LDA run on AuF6Nb (space group Fm-3m, No. 225) (remark: without LO-TO splitting) finished: highest phonon wavenumber at q = 0 (without LO–TO splitting) = 675 cm^-1
HSE06 run on AsPdSr (space group P63/mmc, No. 194) (remark: without LO-TO splitting) finished: highest phonon wavenumber at q = 0 (without LO–TO splitting) = 227 cm^-1
PET-OMat-S (machine-learned potential) run on Au2HgSiS2Se2 (space group C2) (remark: without LO-TO splitting) finished: highest phonon wavenumber at q = 0 (without LO–TO splitting) = 463 cm^-1
r2SCAN run on CsPbBr3 (space group R-3c), +3% biaxial strain in the (0001) plane (remark: without LO-TO splitting) finished: highest phonon wavenumber at q = 0 (without LO–TO splitting) = 151 cm^-1
HSE06 run on Ca2O2Cl3 (space group C2/m), -2% uniaxial strain along [100] (remark: without LO-TO splitting) finished: highest phonon wavenumber at q = 0 (without LO–TO splitting) = 1229 cm^-1
Stillinger-Weber (force field) run on Cd3HgS2Se2 (space group P3m1, No. 156) (remark: without LO-TO splitting) finished: highest phonon wavenumber at q = 0 (without LO–TO splitting) = 369 cm^-1
PBEsol run on CuAu-type IrNb, +1.6% biaxial strain in the (110) plane (remark: without LO-TO splitting) finished: highest phonon wavenumber at q = 0 (without LO–TO splitting) = 202 cm^-1
r2SCAN run on CaF6VZn (space group P312, No. 149) (remark: without LO-TO splitting) finished: highest phonon wavenumber at q = 0 (without LO–TO splitting) = 452 cm^-1
MACE-MPA-0 (machine-learned potential) run on Al3Ni2Pt (space group Cmmm, No. 65) (remark: without LO-TO splitting) finished: highest phonon wavenumber at q = 0 (without LO–TO splitting) = 337 cm^-1
PBEsol run on SnGe6Si (space group I-4), +1% biaxial strain in the (001) plane (remark: without LO-TO splitting) finished: highest phonon wavenumber at q = 0 (without LO–TO splitting) = 356 cm^-1
PBEsol run on Be2Zn3S5 (space group R3m) (remark: without LO-TO splitting) finished: highest phonon wavenumber at q = 0 (without LO–TO splitting) = 605 cm^-1
PBEsol run on Ba2LaAsO6 (space group C2/m) (remark: without LO-TO splitting) finished: highest phonon wavenumber at q = 0 (without LO–TO splitting) = 725 cm^-1
PET-OMat-S (machine-learned potential) run on NiPt2Ru (space group Fm-3m, No. 225) (remark: without LO-TO splitting) finished: highest phonon wavenumber at q = 0 (without LO–TO splitting) = 175 cm^-1
HSE06 run on CNb2Pb (space group P63/mmc, No. 194) (remark: without LO-TO splitting) finished: highest phonon wavenumber at q = 0 (without LO–TO splitting) = 650 cm^-1
HSE06 run on delafossite CuInO2 (space group R-3m), +3.6% shear strain between [0001] and [1-100] (remark: without LO-TO splitting) finished: highest phonon wavenumber at q = 0 (without LO–TO splitting) = 674 cm^-1; vs lab value: unstrained CuInO2 (3-layer polytype, R-3m): highest zone-centre phonon 678 cm⁻¹ (powder, Raman)
HISS run on Al3GaN3P (space group Cm, No. 8) (remark: without LO-TO splitting) finished: highest phonon wavenumber at q = 0 (without LO–TO splitting) = 690 cm^-1